Simulation summary

## triclinic C8H10ClN3O [P-1]
DD-RSH-CAM results
theoretical band-gap energy: 5.31 eV

## monoclinic AlSiGe2C3N [Pm]
HSE06 results
density: 4.651 g cm⁻³
average nearest-neighbor distance ⟨dNN⟩: 1.905 Å
lattice constant a: 5.174 Å
lattice parameter b: 3.161 Å
unit-cell edge length c: 5.465 Å
β (conventional cell): 90.08 °

## tetragonal CaC2 [I4/mmm], (110) biaxial strain, ε∥ = -3.6%, ε⊥ = 0
PBEsol results
remark: without LO-TO splitting
ω_max(Γ): 1902 cm^-1
observed: unstrained CaC2 (I4/mmm): highest zone-centre phonon = 1858 cm⁻¹ (Raman)

## Be2Ge2P3Sb [C2]
r²SCAN results
mean bond length between the Sb site and its 4 nearest neighbours: 2.492 Å

## tetragonal Ti2AlAuO6 [P4/mmm], P = 9 GPa
PBEsol results
cell volume per atom: 10.4 Å^3/atom

## PtCu3Al [Imm2]
vdW-DF-cx results
cell volume per atom: 12.8 Å^3/atom

## thiourea (CH4N2S) phase VI [Pnma], P = 3 GPa
r2SCAN+D3(BJ)-ATM results
theoretical minimum direct band gap: 3.474 eV

## SrPdCu4 [P-6m2], +0.75% biaxial strain in the (0001) plane
PBEsol results
cell volume per atom: 15.9 Å^3/atom

## Fe3CuO [Pm-3m]
PBEsol results
density of electronic states g(E) within roughly 0.2 eV on either side of the Fermi level: 0.817 states/eV per atom
spin polarization near the Fermi level: -74.51 %
Voigt–Reuss–Hill shear modulus: 83.31 GPa
polycrystalline Young's modulus (Hill): 219.6 GPa
second-order elastic constant C11: 368.0 GPa
second-order elastic constant C12: 117.4 GPa

## monoclinic Co2Ti5 [C2/c], P = 5 GPa
HSEsol results
remark: doubtful: the cell's symmetry or starting geometry may have kept it from a lower structure
cell volume per atom: 14.2 Å^3/atom

## Zr2PtNiGe2 [R3m]
PBEsol results
lowest optical phonon frequency at Γ (imaginary shown as negative): 102.3 cm^-1

## monoclinic C2H4P4 [Cc]
LDA results
hole conductivity effective mass (directional harmonic mean): 1.481 m₀

## orthorhombic PbSrPI [Pmm2]
rMGGAC results
median photon energy of the optical transitions: 4.701 eV

## ZnMnGe [P4/nmm]
r²SCAN results
remark: not the ground state; doubtful
lowest optical phonon frequency at Γ (imaginary shown as negative): 86.40 cm^-1

## orthorhombic ordered Sn0.2Ge0.8S [Immm]
HSE06 results
theoretical band-gap energy: 0.00 eV

## tetragonal Sc2MgSiN4 [I-42m]
SevenNet-0 (machine-learned potential) results
cell volume per atom: 12.9 Å^3/atom

## trigonal Ti3SSe2Te3 [P3m1]
rev-vdW-DF2 results
formation enthalpy: -0.98 eV atom⁻¹

## orthorhombic InCu2BSe4 [Aem2]
HSE06 results
theoretical band-gap energy: 0.92 eV

## orthorhombic PbCdKCs [Ama2]
PBEsol results
remark: without LO-TO splitting
ω_max(Γ): 161 cm^-1

## tetragonal Ni2MoCrTi4 [P4/mmm]
PBEsol results
remark: without LO-TO splitting
ω_max(Γ): 316 cm^-1

## monoclinic W5Mn2 [C2/m]
r²SCAN results
density: 16.24 g cm⁻³
average nearest-neighbor distance ⟨dNN⟩: 2.670 Å
lattice constant a: 9.705 Å
lattice parameter b: 3.146 Å
unit-cell edge length c: 6.962 Å
β (conventional cell): 98.17 °

## hexagonal ordered Mo0.5W0.5N [P-6m2], P = 20 GPa
SCAN results
density of electronic states g(E) within roughly 0.4 eV on either side of the Fermi level: 0.501 states/eV per atom

## tetragonal B7N2P5 [I-4m2]
PBEsol results
electron effective mass: 0.30 m₀

## orthorhombic CoLu [Cmcm]
MACE-MPA-0 (machine-learned potential) results
lowest optical phonon frequency at Γ (imaginary shown as negative): 90.98 cm^-1